Computed values

Al3As2Sb [No. 156], +1% biaxial strain in the (0001) plane by PET-MAD-S 1.6 (machine-learned potential) -> lattice thermal conductivity (κ_xx + κ_yy + κ_zz)/3 at 300 K 37.28 W/m·K, phonon thermal conductivity κ_ph in the plane normal to c at 300 K 42.64 W/m·K, c-axis component of the lattice thermal conductivity tensor at 300 K 26.57 W/m·K, directionally averaged lattice thermal conductivity at 300 K without isotope scattering 37.81 W/m·K
CsRbZn2P2 [P-3m1] by DFT (r2SCAN) -> lattice thermal conductivity (κ_xx + κ_yy + κ_zz)/3 at 300 K 3.704 W/m·K, phonon thermal conductivity κ_ph in the plane normal to c at 300 K 4.786 W/m·K, c-axis component of the lattice thermal conductivity tensor at 300 K 1.540 W/m·K, directionally averaged lattice thermal conductivity at 300 K without isotope scattering 3.841 W/m·K
B3 aluminium arsenide by PET-OMat-S (machine-learned potential) -> lattice thermal conductivity (κ_xx + κ_yy + κ_zz)/3 at 300 K 72.51 W/m·K, directionally averaged lattice thermal conductivity at 300 K without isotope scattering 72.51 W/m·K; vs experiment: thermal conductivity = 0.8 W/(cm K) (300 K)
tetragonal TlInTe2 [I4/mcm], at 4.5 GPa by PET-OMAD-S (machine-learned potential) -> lattice thermal conductivity (κ_xx + κ_yy + κ_zz)/3 at 300 K 1.169 W/m·K, phonon thermal conductivity κ_ph in the plane normal to c at 300 K 0.992 W/m·K, c-axis component of the lattice thermal conductivity tensor at 300 K 1.522 W/m·K, directionally averaged lattice thermal conductivity at 300 K without isotope scattering 1.173 W/m·K; vs experiment: TlInTe2 (I4/mcm) at ambient pressure: thermal conductivity = 0.46 W/(m K) (303 K, lattice part), thermal conductivity = 0.5 W/(m K) (295 K); TlInTe2 (TlSe type, I4/mcm) at ambient pressure: thermal conductivity = 0.5 W/(m K)
ordered Mg0.25Hg0.25Zn0.5Te [No. 160] by DFT (PBEsol) (remark: doubtful) -> lattice thermal conductivity (κ_xx + κ_yy + κ_zz)/3 at 300 K 2.005 W/m·K, directionally averaged lattice thermal conductivity at 300 K without isotope scattering 2.038 W/m·K
ordered KMgSb0.5P0.5 [No. 11], 2 + 2 superlattice by DFT (r2SCAN) -> lattice thermal conductivity (κ_xx + κ_yy + κ_zz)/3 at 300 K 2.597 W/m·K, directionally averaged lattice thermal conductivity at 300 K without isotope scattering 2.624 W/m·K
CsNaZn2P2 [P-3m1] by DFT (r2SCAN) -> lattice thermal conductivity (κ_xx + κ_yy + κ_zz)/3 at 300 K 3.156 W/m·K, phonon thermal conductivity κ_ph in the plane normal to c at 300 K 4.276 W/m·K, c-axis component of the lattice thermal conductivity tensor at 300 K 0.915 W/m·K, directionally averaged lattice thermal conductivity at 300 K without isotope scattering 3.228 W/m·K
LiAlF4 [Cmmm] by DFT (r2SCAN) (remark: doubtful: two programs disagree under PBEsol) -> lattice thermal conductivity (κ_xx + κ_yy + κ_zz)/3 at 300 K 11.46 W/m·K, directionally averaged lattice thermal conductivity at 300 K without isotope scattering 11.50 W/m·K